1. GaAgSe2 (space group P-4m2, tetragonal): DFT-r2SCAN B0 59 GPa [measured: GaAgSe2 (chalcopyrite, I-42d): bulk modulus 54.8 GPa]
2. PtVTiS6 (space group Cm, monoclinic): r2SCAN+rVV10 largest atomic spin magnetic moment 1.192 μB
3. Ta2AlTiO8 (space group I-4, tetragonal), using the YAlTa2O8 cell parameters: DFT-r2SCAN average nearest-neighbor distance ⟨dNN⟩ 1.922 Å, ⟨dNN⟩ (Ti site, 8-fold coordination) 2.327 Å
4. Li2ZnSiTe4 (space group I-42m, tetragonal): DFT-PBEsol (remark: without LO-TO splitting) highest Γ-point phonon frequency 384 cm^-1
5. IrAlCl6 (space group C2/m): r2SCAN+rVV10 calculated bandgap energy 2.4 eV
6. Pb2V (space group P6222, hexagonal): DFT (LDA) (remark: not the ground state) net magnetization 0.9 μ_B/atom
7. Nb2GeSe2 (space group R-3m, rhombohedral), uniaxial strain ∥ [1-100]: -3.6%, transverse dimensions constant: DFT (LDA) (remark: doubtful: the average over energy may be far from the value at the Fermi level itself, and can even change the other way) near-Fermi-level density of states (DOS, window half-width ≈ 0.2 eV) 0.624 states/eV per atom
8. ZnAg2SiS2Te2 (space group Pm, monoclinic): DFT-r2SCAN E_form -0.3 eV/atom
9. Ti2Sr2O5 (space group Pmmm, orthorhombic), using the Ba2Ti2O5 cell parameters: DFT-r2SCAN average nearest-neighbor distance ⟨dNN⟩ 2.153 Å, ⟨dNN⟩ (Sr site, 10-fold coordination) 2.820 Å
10. MnRbS2 (space group I-4m2, tetragonal): DFT (LDA) (remark: not the ground state) net magnetization 0.0 μ_B/atom
11. HP1-SiS2: vdW-DF-C09 directional harmonic mean hole mass ⟨1/mh*⟩⁻¹ 1.337 m₀
12. ZnScMg2 (space group I4/mmm, tetragonal): DFT (LDA) (remark: doubtful: it includes the strain energy of another functional's geometry) E_form -0.2 eV/atom
13. Pb2Cd3Se5 (space group Imm2, orthorhombic): PET-OMAD-S (machine-learned potential) cell volume per atom 31 Å^3/atom
14. InScBr6 (space group Fm-3m, cubic): DFT-HSE06 calculated bandgap energy 2.0 eV
15. ZnGaCuPt (space group F-43m, cubic): DFT-HSE06 (remark: without LO-TO splitting) highest Γ-point phonon frequency 175 cm^-1
16. Ta4RhFe3 (space group P4/mmm): CHGNet 0.3.0 (machine-learned potential) cell volume per atom 15 Å^3/atom
17. CaCrRh2 (space group P4/mmm): OFR2 near-Fermi-level density of states (DOS, window half-width ≈ 0.2 eV) 0.669 states/eV per atom, mean Fermi velocity ⟨vF⟩ 3.606 10⁵ m/s, electron spin polarization in an energy window around EF 28.49 %, largest atomic spin magnetic moment 2.185 μB
18. Cu2SiSe3 (space group Cc, monoclinic), +4.5% biaxial strain parallel to (100): MS1 strong-absorption onset (α = 10 μm⁻¹) 1.190 eV, reflectivity at 589 nm 31.15 %, index of refraction n for 589 nm light 3.123, absorption index k at 589 nm 1.069, index of refraction n for 193 nm light 2.243, absorption index k at 193 nm 1.881
19. ReRh3As4 (space group Pm, monoclinic), +2% biaxial strain parallel to (001): DFT-PBEsol calculated bandgap energy 0.0 eV
20. Ag2Nb (space group Immm, orthorhombic): DFT (LDA) cell volume per atom 16 Å^3/atom
21. BaSiH6 (space group Fm-3m, cubic): DFT-HSE06 CBM effective mass 0.42 m₀
22. Pd2PtGe4 (space group R-3m, rhombohedral): DFT-r2SCAN near-Fermi-level density of states (DOS, window half-width ≈ 0.2 eV) 0.341 states/eV per atom
23. Zn2CdMgSe2S2 (space group Cm, monoclinic): DFT-HSE06 CBM effective mass 0.17 m₀
24. Sr2TeSeV4O16 (space group C2/m): DFT-r2SCAN cell volume per atom 15 Å^3/atom
25. Bi4InSe7 (space group P-3m1, trigonal), ε_biax = +2% in the (0001) plane, all other strains zero: rVV10 calculated bandgap energy 0.0 eV
26. GaAuSeTe (space group R3m, rhombohedral): rVV10 near-Fermi-level density of states (DOS, window half-width ≈ 0.2 eV) 0.644 states/eV per atom
27. Al5CoFe4 (space group P4/mmm, tetragonal): DFT-r2SCAN near-Fermi-level density of states (DOS, window half-width ≈ 0.2 eV) 0.736 states/eV per atom, electron spin polarization in an energy window around EF -75.05 %, largest atomic spin magnetic moment 0.920 μB
28. Ba2Pt2Au2BiAsSn2 (space group Pm, monoclinic): SOGGA11 E_form -0.8 eV/atom
29. B2 AlNi (space group Pm-3m, cubic): DFT-PBEsol near-Fermi-level density of states (DOS, window half-width ≈ 0.2 eV) 0.408 states/eV per atom, mean Fermi velocity ⟨vF⟩ 7.200 10⁵ m/s, Voigt–Reuss–Hill shear modulus 79.20 GPa, Young's modulus (Voigt–Reuss–Hill average) 206.2 GPa, Poisson's ratio (Voigt–Reuss–Hill average) 0.302, vL (polycrystal) 6.780 km/s [measured: shear modulus 70 GPa (single crystal, aggregate average of measured single-crystal constants), Young's modulus 188 GPa (polycrystal, 298 K), Poisson's ratio 0.307]
30. Ga2PAs (space group Cm, monoclinic), +1% biaxial strain parallel to (010): DFT-PBEsol lowest optical phonon frequency at Γ (imaginary shown as negative) 64.66 cm^-1
31. Sb6S4Se2Te3 (space group Cm, monoclinic): PET-OMAD-S (machine-learned potential) (remark: doubtful: it includes the strain energy of another functional's geometry) E_form -0.2 eV/atom
32. FeSc2Mg (space group P4/mmm, tetragonal): DFT-HSE06 lowest optical phonon frequency at Γ (imaginary shown as negative) 162.6 cm^-1